First-principles data

According to SCAN, RuCu₂Al₆ (space group P-3m1, No. 164) has an electronic DOS in a window of about ±0.4 eV centered on the Fermi energy of 0.363 states/eV per atom.
At the PET-OMAD-S+D3(BJ) (machine-learned potential) level, a sheet of Ga2TeSe (space group R3m) (2 layers) shows a cleavage energy of 0.53 J m⁻².
According to PBE, a freestanding sheet of 3R-tungsten disulphide (space group R3m, No. 160) (1L) has a VBM depth below vacuum of 5.69 eV. In the lab, WS2 (R3m) shows an ionisation energy of 5.74 eV (film, 1 layer).
According to LDA, a neutral O vacancy (site 3 of 3) in ZrSn3O8 (space group Immm) (24-atom cell, from the pure elements) has a defect formation enthalpy ΔH_f of 4.57 eV.
At the PBEsol level, the (110) face of chalcopyrite copper indium disulfide (space group I-42d, No. 122) (5.9 Å slab) shows a VBM depth below vacuum of 5.27 eV. In the lab, CuInS2 (I-42d) shows an ionisation energy of 5.05 eV.
According to PBEsol, a freestanding sheet of Bi₂Sb₂SeTe₅ (remark: doubtful) has an electron affinity (EA) of 4.34 eV.
At the PBE level, the (10-10) face of MgAl (space group R-3m, No. 166) (3.5 Å slab) shows a γ_surf of 0.82 J m⁻².
According to HSE03, the (11-20) face of B₂NP (space group R3m, No. 160) (5.8 Å slab) (remark: doubtful: the cells may differ in a second way, such as a distortion that only some of them made, so their differences needn't come from the stated change) has an electron affinity (EA) of 3.95 eV.
According to MS2, KLaZr₂O₆ (space group I-42m, No. 121) has a hole effective mass m_h* harmonically averaged over directions of 1.347 mₑ.
According to PBE, aluminium nitride has a ΔE_f of -1.41 eV atom⁻¹. Experimentally, it has a formation enthalpy of -318.4 kJ/mol (wurtzite, 300 K).
At the PBEsol level, CdHgPI (space group Pmm2, No. 25) shows an isotropic shear modulus μ (Hill approximation) of 12.42 GPa, a VRH Young's modulus of 33.42 GPa and a Poisson's ratio from the Hill-averaged bulk and shear moduli of 0.345.
According to revPBE+D3(BJ), the (10-10) face of Li₂HCl (space group R-3m, No. 166) (6.7 Å slab) has a calculated bandgap of 3.05 eV.
At the HSE06@PBE level, the (100) face of InGa₂As₃ (space group Imm2, No. 44) (4.1 Å slab) shows a VBM depth below vacuum of 5.53 eV.
According to GLLB-SC, Pb₃STe₂ (space group I4/mmm, No. 139) has a calculated bandgap of 0.71 eV.
At the PBEsol level, L12 ZrAl3 (space group Pm-3m) shows a D_calc of 4.231 g/cm3, an average nearest-neighbor distance of 2.880 Å, a unit cell dimension a of 4.073 Å, an average distance d_avg from Zr to the 12 nearest atoms of 2.880 Å and an average distance d_avg from Al to the 12 nearest atoms of 2.880 Å. When it is measured, a = 4.073 Å (L1_2). When ZrAl3 (tetragonal, I4/mmm) is measured, the density is 4.1 g/cm³.
At the PBE level, a neutral Ta monovacancy (VTa) in TaWC₂ (space group Pmm2, No. 25) (supercell of 32 atoms) shows an electronic DOS in a window of about ±0.4 eV centered on the Fermi energy of 0.460 states/eV per atom.